Calculated properties

| compound | symmetry | case | functional | remark | result | measured |
|---|---|---|---|---|---|---|
| SnNaF2Br | P21/m | - | DFT (PBEsol) | doubtful | m_e* 0.64 m0 | - |
| Mo6WNb2 | C2/m | (001) surface plane, 9.8 Å thick | r2SCAN meta-GGA | - | density of electronic states g(E) within roughly 0.2 eV on either side of the Fermi level 0.794 states/eV per atom | - |
| Al3N2P | Cm | Si substituting for Al (site 5 of 6), on 1 of 36 sublattice sites | MS1 | doubtful: it includes the strain energy of another functional's geometry | substitution energy 1.39 eV | - |
| Al3RhCa2 | R-3m | La substituting for Ca, on 1 of 8 sublattice sites | DFT (PBEsol) | - | substitution energy -0.21 eV | - |
| SnHfS2Te2 | P-3m1 | Se substituting for S, on 1 of 8 sublattice sites | PET-MAD-S 1.6 (machine-learned potential) | doubtful: it includes the strain energy of another functional's geometry | substitution energy 0.10 eV | - |
| As3PTe6 | Cm | - | rVV10 | - | isotropic shear modulus μ (Hill approximation) 19.02 GPa; VRH Young's modulus 47.72 GPa; max. Γ phonon freq. (computed cell) 233.1 1/cm; formation energy referenced to the R-3m phases of As2Te3 and P2Te3 -2.655 meV per atom; ν_H 0.255 | - |
| rhombohedral LaGaO3 | R-3c | Sr substituting for La, 1 in 8 | HSE03 | - | calculated largest energy gap near the Fermi level 5.065 eV; calculated occupied-unoccupied gap 0.000 eV; largest local magnetic moment (spin contribution) 0.062 μ_B | undoped LaGaO3 (Pnma): band gap 4.4 eV |
| Al4Ga3AgCa2 | C222 | Si substituting for Ga (4-fold site), on 1 of 9 sublattice sites | HSE06 hybrid DFT | - | density of electronic states g(E) within roughly 0.4 eV on either side of the Fermi level 0.214 states/eV per atom | - |
| AgAuMg2 | Fm-3m | (110) surface plane, 4.6 Å thick | DFT (PBEsol) | - | E_vac − E_F 3.84 eV | - |
| FeCo3Pd2 | P-3m1 | - | r2SCAN+rVV10 | - | calculated band gap 0.00 eV | - |
| Cd2Rb2SSe2 | C2/m | (110) surface plane, 8.1 Å thick | HSE06 hybrid DFT | - | electron affinity 2.05 eV | - |
| Ga4Al4As7Sb | Cm | In substituting for Al (site 4 of 4), 1 in 8 | r2SCAN meta-GGA | - | substitution energy 0.58 eV | - |
| UFe2Si2 | I4/mmm | (100) surface, 3.9 Å film | vdW-DF-cx+SOC | - | net magnetic moment μ 0.00 μ_B/atom | - |
| PdPtMo | Imm2 | (010) surface plane, 9.8 Å thick | PET-OMAD-S (machine-learned potential) | - | surface formation energy 2.75 J/m^2 | - |
| NbTaSc2Ge2 | - | (001) film, thickness ≈ 15 Å, Ti substituted for the outermost Sc | optB86b-vdW | - | E_vac − E_F 3.85 eV | - |
| A15 Mo3Ge | Pm-3n | - | optB88-vdW | - | density of electronic states g(E) within roughly 0.4 eV on either side of the Fermi level 0.511 states/eV per atom | - |
| Sn4Zn3AgCa2 | C222 | - | r2SCAN+SOC | - | density of electronic states g(E) within roughly 0.4 eV on either side of the Fermi level 0.232 states/eV per atom | - |
| AlYMg | P63/mmc | (10-10) surface plane, 13.1 Å thick | r2SCAN+SOC | - | E_vac − E_F 3.58 eV | - |
| Ir2La3Ca2 | C2/m | (110) surface plane, 11.2 Å thick | r2SCAN meta-GGA | - | mean NN distance 2.801 angstrom; extent of the slab's atomic coordinates along the surface normal 9.971 angstrom; minimum interatomic distance 2.636 angstrom | - |
| RuSb | Pnma | - | PET-OMat-S (machine-learned potential) | - | volume 18.7 A^3/atom | volume 18.15 Å³/atom (diffraction) |
| CuZr4Mg | P4/mmm | neutral Zr on the Cu site, supercell size: 24 atoms, reference: pure elements | r2SCAN+SOC | - | energy of formation 1.80 eV | - |
| CoUSrBaO6 | F-43m | - | HSE06 hybrid DFT | - | largest local magnetic moment (spin contribution) 2.642 μ_B | - |
| Ga2Te5 | I4/m | - | DD-r2SCANH | - | calculated largest energy gap near the Fermi level 1.644 eV; calculated occupied-unoccupied gap 1.644 eV | Ga2Te5 (I4/m): smallest direct gap 1.36 eV (film, optical absorption corrected for scattering) |
| Gd2O3 | - | (0001) film, about 12 Å thick, with S for the outermost O | DFT (PBEsol) | - | mean NN distance 2.438 angstrom; thickness t measured between outermost atomic centres 11.62 angstrom; separation between a replacement atom and the closest atom in the rest of the thin film 2.579 angstrom | - |